Computed values

compound	space group	case	theory	remark	result	lab value
Cu2GeS2Se	Imm2, No. 44	-1% biaxial strain parallel to (001)	MACE-MPA-0 (machine-learned potential)	-	volume 20 Å³/atom	-
W2ZnSi3	P4mm, No. 99	-	PET-OMat-S (machine-learned potential)	without LO-TO splitting	highest zone-center phonon 370 cm-1	-
BaMgPH	P63mc, No. 186	under biaxial strain of -3% in the (0001) plane, other dimensions fixed	r2SCAN meta-GGA	-	calculated band gap 1.3 eV	-
InGa5P3Sb3	P3m1, No. 156	-1% biaxial strain parallel to (11-20)	PET-MAD-S 1.6 (machine-learned potential)	-	volume 25 Å³/atom	-
NaAgIn2S2Te2	C2, No. 5	-	r2SCAN+D3(BJ)-ATM	-	hole mass (harmonic mean over directions) 0.398 m_e	-
Mg2Sn4Te2SSe3	Cm, No. 8	-	HSE06 hybrid DFT	doubtful: the k-points may have missed a band edge, or a crossing of bands	calculated smallest direct gap 0.217 eV	-
TaRh2	Cmmm, No. 65	-0.8% biaxial strain parallel to (001)	r2SCAN meta-GGA	-	lowest optical phonon at the zone centre (negative if imaginary) 87.13 cm⁻¹	-
K2HfH6	P-62m, No. 189	-	DFT (PBEsol)	-	volume 12 Å³/atom	-
Li2Ba2SbAs	P-6m2, No. 187	-	PET-OMat-S+D3(BJ) (machine-learned potential)	-	volume 29 Å³/atom	-
SO2 (sulfur dioxide)	P1, No. 1	at p = 2 GPa	DFT-LDA	-	volume 13 Å³/atom	SO2 (Aea2) at ambient pressure: volume 18.45 Å³/atom (143 K, diffraction)
Ta6TeS3	Amm2	-	rVV10	-	bulk modulus 64 GPa	-
BaS3	Aea2	+2.4% uniaxial strain along [010], other dimensions held	GLLB-SC	-	calculated band gap 2.5 eV	BaS3 (P-421m): optical gap 2.6 eV (give or take 0.1, at room temperature, from a Tauc plot of transmittance, on a polycrystalline film)
Ba2ZrPbO6	Fm-3m	-	WC	-	volume 15 Å³/atom	-
K3AgZn2Se4	Cm, No. 8	-	r2SCAN+rVV10+SOC	-	formation energy -0.9 eV/atom	-
tetragonal KN3	I4/mcm	-1% uniaxial strain along [100]	PET-OMAD-S (machine-learned potential)	-	volume 16 Å³/atom	unstrained KN3 (I4/mcm): volume 16.62 Å³/atom (diffraction)
Na2SiSO6	R3, No. 146	-	DFT (PBEsol)	-	shear modulus (Hill average) 70.15 GPa; Young's modulus (Hill average) 174.7 GPa; elastic constant C11 323.4 GPa; elastic constant C12 102.8 GPa; elastic constant C13 28.08 GPa	-
PbSnSeS	C2/m, No. 12	-	MACE-MPA-0 (machine-learned potential)	-	formation energy -0.5 eV/atom	-
KTlInTaSe4	I222, No. 23	-	r2SCAN+D3(BJ)	-	volume 30 Å³/atom	-
K4CdAs2	R-3m	-	r2SCAN meta-GGA	-	lowest optical phonon at the zone centre (negative if imaginary) 36.82 cm⁻¹; mean lattice thermal conductivity at 300 K 1.100 W/(m K); lattice thermal conductivity across the c axis at 300 K 1.155 W/(m K); lattice thermal conductivity along the c axis at 300 K 0.989 W/(m K); mean lattice thermal conductivity at 300 K with a single isotope of each element 1.103 W/(m K)	-
CdZn4Te4S	I-4, No. 82	-	Stillinger-Weber (force field)	-	bulk modulus 68 GPa	-
Sn5Si2C	P3m1	-	TM	-	calculated band gap 0.0 eV	-
Y2ScInO	P4/mmm, No. 123	-	r2SCAN meta-GGA	-	resistivity at 300 K 60 μΩ cm	-
Li2Sc2STe3	C2, No. 5	-	HSE06 hybrid DFT	-	calculated band gap 2.5 eV	-
W3Ge	Pm-3n	-	HSE06 hybrid DFT	-	formation energy 0.2 eV/atom	-
Nb3Mo5	Im-3m	-	r2SCAN meta-GGA	-	bulk modulus 238 GPa	-
SrRu2Ga3	P6/mmm, No. 191	-	MS2	-	density of states within about 0.2 eV of the Fermi level 0.703 states/eV per atom	-
NbVWSi6	Fmm2, No. 42	-	r2SCAN+SOC	-	formation energy -0.4 eV/atom	-
CuHg2AlSe4	I-42m, No. 121	-	DFT (PBEsol)	-	lowest optical phonon at the zone centre (negative if imaginary) 34.60 cm⁻¹	-
SrCa2NP	P4/mmm	-	HSE06 hybrid DFT	-	density 3.148 g/cm³; mean distance to the nearest neighbour 2.589 Å; lattice constant a 4.726 Å; lattice constant c 5.024 Å; mean distance from the P site to its 12 nearest neighbours 3.413 Å	-
AlB2-type chromium diboride	-	under biaxial strain of +2.25% in the (11-20) plane, other dimensions fixed	SOGGA	-	density of states within about 0.2 eV of the Fermi level 0.916 states/eV per atom; mean Fermi velocity 2.529 10⁵ m/s; spin polarisation near the Fermi level 58.86 %; largest spin moment on one atom 0.651 μB; energy relative to the unstrained cell 14.57 meV/atom; mean in-plane stress, positive in tension 13.23 GPa	unstrained CrB2 (hexagonal C32 (AlB2-type), P6/mmm): ordered moment 0.5 μB (single crystal, for Cr, neutron scattering)
MgLaPtGe2	I-4m2, No. 119	-	HSE06 hybrid DFT	-	volume 20 Å³/atom	-
KRbAuBr3Cl	Pm, No. 6	-	DFT-LDA	-	density of states within about 0.2 eV of the Fermi level 0.409 states/eV per atom	-